Simulation summary

Experiment gives GeIn2Li2Se6 (Cc) a density of 4.642 g/cm³ (monoclinic, X-ray density). With r2SCAN+rVV10, we obtain for GeIn2Li2Se6 (Cc, no. 9) a crystal density of 4.63 g/cm3, an E_compound − E_competing phases of 6 meV/atom and an E_coh per atom of 3.44 eV atom⁻¹.

Calculations on La2Ni2Sn (Cmmm, no. 65) with r2SCAN yield an atomic volume of 22.9 Å^3/atom.

With r2SCAN, we obtain for RaS8Zr4 (R-3m, no. 166) a magnetic moment per atom of 0.00 μB per atom.

With r2SCAN, we obtain for CaN3Ti2 (P-3m1, no. 164) a ρph(300 K) along the best-conducting direction (r2SCAN) of 57.58 micro-ohm cm, a r2SCAN electrical resistivity anisotropy ratio (max/min) of 2.19, a Ziman resistivity ρe-ph at T = 77 K (r²SCAN) of 6.65 micro-ohm cm, a temperature coefficient of the phonon-limited resistivity at 300 K in r2SCAN of 0.42 % per K, a r2SCAN Drude scattering time τ at 300 K of 4.6 fs and an unscreened plasma frequency ωp from the r²SCAN functional of 3.89 eV.

Calculations on NbTaW (I4mm, no. 107) with r2SCAN yield an atomic volume of 17.2 Å^3/atom.

Calculations on AlLa2Si2 (Immm, no. 71) with PBEsol yield a crystal density of 5.28 g/cm3 and a N(EF) of 0.86 per eV per atom.

With PBEsol, harmonic, we obtain for AlBGa (P-3m1, no. 164) a softest optical mode frequency at q = 0 in GGA-PBEsol (negative if unstable) of 60 cm⁻¹, a highest Γ-point phonon frequency without LO-TO splitting (PBEsol) of 962 cm⁻¹, a minimum phonon wavenumber over wave vectors that double the unit cell (DFT-PBEsol, negative when imaginary) of 40 cm⁻¹, a largest imaginary phonon frequency from PBEsol (shown as negative, 0 if none) of 0 cm⁻¹, a maximum lattice vibrational frequency at the PBEsol level of 962 cm⁻¹ and an average phonon frequency (PBEsol) of 306 cm⁻¹.

With r2SCAN, we obtain for NaLaSe2 (R-3m) an enthalpy of formation of -2.02 eV atom⁻¹.

Experimentally, Cs2HfCl6 (Fm-3m) has a density of 3.9 g/cm³ (single crystal). Calculations on Cs2HfCl6 (P-3m1) with r2SCAN+rVV10 yield a crystal density of 4.09 g/cm3, an E_compound − E_competing phases of 8 meV/atom and an E_coh per atom of 4.20 eV atom⁻¹.

Measurements on MgTe2 (Pa-3) find a volume of 28.89 Å³/atom (diffraction). With r2SCAN+rVV10, we obtain for pyrite-type MgTe2 an atomic volume of 29.1 Å^3/atom.

Calculations on Th2Si(P2O7)3 (P-1) with PBEsol yield an ε_inf of 2.79, a frequency of the softest optical mode at the Brillouin-zone center of 58 cm⁻¹ and a maximum phonon frequency ω_max at Γ (with NAC) of 1239 cm⁻¹.

Calculations on C6CaY2 (C2/m, no. 12) (compare: mixture) with LDA yield a DFT-LDA atomic volume of 13.46 Å^3/atom and an E_form calculated within the LDA of -0.132 eV atom⁻¹.